According to r2SCAN meta-GGA, Ca₃HfO₅ in P1̄, triclinic (spin-unpolarized) has a volume per atom of 14 Å3/atom. At the r2SCAN meta-GGA level, V₂GaSn in P4/mmm, tetragonal shows a volume per atom of 17 Å3/atom. At the r2SCAN+rVV10 level, AgGeSiTe₄ in P2/c, monoclinic shows a volume per atom of 31 Å3/atom. At the r2SCAN meta-GGA level, Zr3V5Bi in Ama2 shows a volume per atom of 18 Å3/atom. At the r2SCAN+rVV10 level, SiP₂N₄S in Pnma, orthorhombic shows a volume per atom of 11 Å3/atom. At the r2SCAN meta-GGA level, LaLuGa₂O₆ in Ibca, orthorhombic shows a volume per atom of 13 Å3/atom. According to r2SCAN meta-GGA, RbCr₈O₁₆ in P4/n, tetragonal has a volume per atom of 11 Å3/atom. According to r2SCAN+rVV10, PtWCl₆ in P1̄, triclinic has a volume per atom of 23 Å3/atom. At the r2SCAN+U level, LaV₃O₆ in C2/m, monoclinic shows a volume per atom of 12 Å3/atom. According to r2SCAN meta-GGA, GaNb₃N₆ in P3̄m1, trigonal has a volume per atom of 12 Å3/atom. At the r2SCAN+rVV10 level, Bi₄Se₅ in C2/m, monoclinic shows a volume per atom of 30 Å3/atom. At the r2SCAN+rVV10 level, MgRu₂Te₅ in Pmn2₁, orthorhombic shows a volume per atom of 25 Å3/atom. According to r2SCAN meta-GGA, Nb₄Si₃ in Pnma, orthorhombic has a volume per atom of 16 Å3/atom. At the HSE06 hybrid DFT level, ordered Ga₀.₇₅Al₀.₂₅N in P3m1, trigonal shows a volume per atom of 11 Å3/atom. At the r2SCAN+rVV10 level, FeScAlCrTe₆ in P2₁/m, monoclinic shows a volume per atom of 29 Å3/atom. According to r2SCAN+rVV10, FeGeTe₃ in Pca2₁, orthorhombic has a volume per atom of 25 Å3/atom. According to HSE06 hybrid DFT, NaAlGe3O8 in R-3m has a volume per atom of 10 Å3/atom. At the r2SCAN+rVV10 level, Bi2PdHfO6 in P21/c shows a volume per atom of 14 Å3/atom. At the r2SCAN meta-GGA level, LiMgGaAlPbBi in P3, trigonal shows a volume per atom of 25 Å3/atom. According to r2SCAN+rVV10, In2CrTe6 in P-3m1 has a volume per atom of 29 Å3/atom. At the r2SCAN+D4 level, 1T-vanadium diselenide shows a volume per atom of 21 Å3/atom. At the r2SCAN+rVV10 level, LuAl₃O₆ in C2/c, monoclinic shows a volume per atom of 10 Å3/atom. At the r2SCAN+rVV10 level, PdZrF₈ in P4₂/m, tetragonal shows a volume per atom of 16 Å3/atom. According to r2SCAN meta-GGA, CaBi2ZrS6 in C2/m has a volume per atom of 27 Å3/atom. At the r2SCAN+rVV10 level, Fe₄CoNiPd₂Al₈ in P4/mmm, tetragonal shows a volume per atom of 12 Å3/atom. At the r2SCAN meta-GGA level, MgNi₃Pd₄ in P4/mmm, tetragonal shows a volume per atom of 13 Å3/atom. At the r2SCAN+rVV10 level, tungsten trioxide in P6₃, hexagonal shows a volume per atom of 15 Å3/atom. When WO3 (P21/c) is measured, the volume is 13.24 Å³/atom (diffraction). According to r2SCAN meta-GGA, LaAg₅In₂ in P1, triclinic has a volume per atom of 21 Å3/atom. At the r2SCAN+rVV10 level, Cs₂BaSnTe₄ in I4̄2m, tetragonal shows a volume per atom of 42 Å3/atom. According to r2SCAN meta-GGA, TaRh₆Sb in Cmmm, orthorhombic has a volume per atom of 16 Å3/atom. At the r2SCAN+U level, 6H-SrMnO3 in P63/mmc shows a volume per atom of 11 Å3/atom. At the r2SCAN+rVV10 level, Mn₃InGaAs₄ in P2₁/m, monoclinic shows a volume per atom of 19 Å3/atom.